Computed values

| formula | symmetry | case | measured | functional | remark | result |
|---|---|---|---|---|---|---|
| Ge2S3Se | Imm2 | - | - | PBEsol | - | electronic density of states near the Fermi level (within about 0.4 eV) 0.202 states/eV per atom |
| Li2TaNbO6 | R-3 | at 9 GPa | - | HSE06@PBE | - | calculated direct band gap 4.978 eV |
| KCuH2O2 | C2 | at 10 gigapascals | - | PW91 | - | volume 10.5 A^3/atom |
| Na2Cl3 | R-3c | - | - | LDA | - | crystallographic density Dx 2.344 g/cm³; average nearest-neighbor distance 2.692 Å; unit cell dimension a 7.305 Å; lattice constant c 14.01 Å; average of the 6 shortest interatomic distances from the Na site 2.704 Å |
| WMoC | P3m1 | -4.5% uniaxial strain along [1-100] | - | LDA | - | calculated electronic band gap 0.00 eV |
| Bi2RuFeO6 | R3 | - | - | r2SCAN | not the ground state | net magnetization 0.40 μ_B/atom |
| rhombohedral Sb | R-3m | - | - | r2SCAN | - | highest Γ-point phonon frequency of the simulation cell 160.0 cm⁻¹ |
| AlZr2NbO8 | I-4 | -2% uniaxial strain along [001] | - | r2SCAN | - | unit cell dimension a 4.969 Å; lattice constant c 10.24 Å; crystallographic density Dx 5.653 g/cm³; average nearest-neighbor distance 1.893 Å; shortest bond length from Zr to its first coordination sphere 2.112 Å; d_max from Zr to its first coordination shell 2.296 Å |
| PbZnTe2 | - | 2D slab | - | revPBE+D3(BJ) | doubtful | E_vac − E_VBM 5.29 eV |
| KI | P63/mmc | at 2 GPa | KI (Fm-3m) at ambient pressure: volume 43.78 Å³/atom (diffraction) | PBE+D3(BJ) | - | volume 38.3 A^3/atom |
| stannite Cu2MnSnS4 | - | - | saturation moment per atom 0.5875 μB (in a saturating field, 1.4 K, vibrating-sample magnetometry) | PBE | - | net magnetization 0.61 μ_B/atom |
| NaCuS | P4/nmm | +1% biaxial strain in the (001) plane | - | PBEsol | - | unit cell dimension a 3.901 Å; lattice constant c 6.534 Å; crystallographic density Dx 3.961 g/cm³; average nearest-neighbor distance 2.563 Å; shortest bond length from S to its first coordination sphere 2.411 Å; d_max from S to its first coordination shell 2.411 Å |
| PtNi3Si4 | Pm | biaxially strained by -1.5% in the (001) plane | - | GFN1-xTB (tight binding) | doubtful: it relaxed to a cell whose proportions differ from the given one's by over 8% | volume 14.4 A^3/atom |
| HfW2TiO8 | P2/m | -2.4% biaxial strain in the (001) plane | - | r2SCAN | - | d_max from W to its first coordination shell 2.039 Å; strain along the (001) plane normal 3.023 % |
| In2Ga3YN6 | P3m1 | - | - | PET-OMAD-S (machine-learned potential) | - | lowest optical phonon frequency at Γ (imaginary shown as negative) 28.92 cm⁻¹ |
| InAl5P6 | P3m1 | - | - | PET-OMAD-S+D3(BJ) (machine-learned potential) | - | C44 34.49 GPa; isotropic Poisson ratio (VRH) 0.297; Vickers hardness predicted by an empirical model 5.976 GPa; longitudinal wave speed cL in a polycrystal 6.859 km s⁻¹; transverse elastic wave velocity in the polycrystal 3.686 km s⁻¹; elastic-constant Debye temperature TD 446.3 K |